Computed values

InGeSe3 (P-31m)
functional: r2SCAN+rVV10
calculated smallest direct gap: 1.45 eV

BaV8O21 (P-1), rhodium-on-vanadium substitution (Rh_V)
functional: the study of a defect in HSE06 (in r2SCAN's lattice)
donor ionisation energy E_C − E_D calculated with HSE06: 1.76 eV
HSE06 defect acceptor level above the VBM: 1.83 eV
HSE06 ionization energy of the deepest defect level, measured from the nearer band edge: 0.73 eV

Zr4AlC3 (P6_3/mmc)
functional: r²SCAN
elastic shear modulus: 125 GPa
E-modulus: 299 GPa

Mg2InN (P63/mmc), (0001) surface
functional: RPBE
ΔE_OH* (RPBE): -2.01 eV
E_ad of Cl using RPBE: -2.65 eV
RPBE adsorption energy of Cl relative to that of OH: -0.645 eV

La4Bi2Te (I-42d)
functional: r2SCAN+rVV10
mean atomic volume: 33.1 Å³ per atom

ZnInAsTe (R3m)
functional: r2SCAN+rVV10
total magnetic moment per atom: 0.00 μB/atom

zircon-type gadolinium orthovanadate, ion: H, by: interstitial, directions: 1
functional: a search for hops corrected in HSE06 (with a learned potential, which alone relaxed some or all structures)
lowest barrier to long-range interstitial H migration with the HSE06 hybrid functional: 0.342 eV

sodium zinc antimonide (P6_3/mmc)
functional: r2SCAN+rVV10
mean atomic volume: 25.2 Å³ per atom
measured: NaZnSb (P4/nmm): volume 24.61 Å³/atom (diffraction)

CaTi3N4 (I4/mmm)
functional: r²SCAN
total magnetic moment per atom: 0.00 μB/atom

Sc6F (P-31m)
functional: r²SCAN
remark: the magnetic order is undecided
total magnetic moment per atom: 0.34 μB/atom

Tl3GeTe3 (P-1), (011) facet
functional: r2SCAN+rVV10
surface energy γ: 0.26 J/m²

Mg3Ga2Ge3 (Pnma), (210) surface
functional: r²SCAN
surface energy γ: 0.68 J/m²

Li6Hg2O (Fm-3m)
functional: r²SCAN
ΔH_f: -0.82 eV per atom

Ti4Sb3 (I-43d)
functional: r2SCAN, harmonic
softest optical mode frequency at the Γ point (r2SCAN, negative for an unstable mode): 66 cm^-1
r2SCAN frequency of the highest-lying Γ phonon before the LO-TO correction: 245 cm^-1
DFT (r2SCAN) frequency of the lowest-lying period-doubling lattice mode (imaginary taken as negative): 52 cm^-1
max. imag. phonon freq. (r2SCAN, listed as negative, 0 if none): 0 cm^-1
max. phonon freq. (r2SCAN): 245 cm^-1
average phonon frequency (r2SCAN): 163 cm^-1

TmTaGe (P4/nmm)
functional: r²SCAN
ΔH_f: -0.70 eV per atom

La6MoO12 (R-3)
functional: r²SCAN
density: 6.13 g/cm3
E_hull (compound itself excluded from the hull): 8 meV atom⁻¹
cohesive energy: 6.77 eV per atom

magnesium dioxide (Pa-3)
functional: r²SCAN
high-frequency relative permittivity: 2.85
frequency of the lowest-lying optic mode at the zone centre: 227 cm^-1
highest optical phonon frequency for q → 0 including the nonanalytic term: 909 cm^-1

ZnAl4As4Se (R3m), (11-23) facet
functional: r2SCAN+rVV10
remark: may be polar
surface energy γ: 1.03 J/m²

Ag8Zn16B8O31Te (Cm)
functional: r2SCANh
total magnetic moment per atom: 0.00 μB/atom

GeTe (Cmc21)
functional: r2SCAN+rVV10
calculated smallest direct gap: 0.57 eV

Zn2GaO2N (Cmc21)
functional: r²SCAN
density: 5.85 g/cm3
E_hull (compound itself excluded from the hull): 6 meV atom⁻¹
cohesive energy: 4.02 eV per atom

ditantalum silicide (Fddd), (101) facet
functional: r²SCAN
workfunction: 4.45 eV

Ti2NbMo2 (R-3m), (01-15) surface
functional: r²SCAN
surface energy γ: 2.40 J/m²

cubic perovskite ScRh3B
functional: RPA on RPBE's orbitals, for r2SCAN+rVV10's lowest face
RPA surface energy: 2.54 J/m²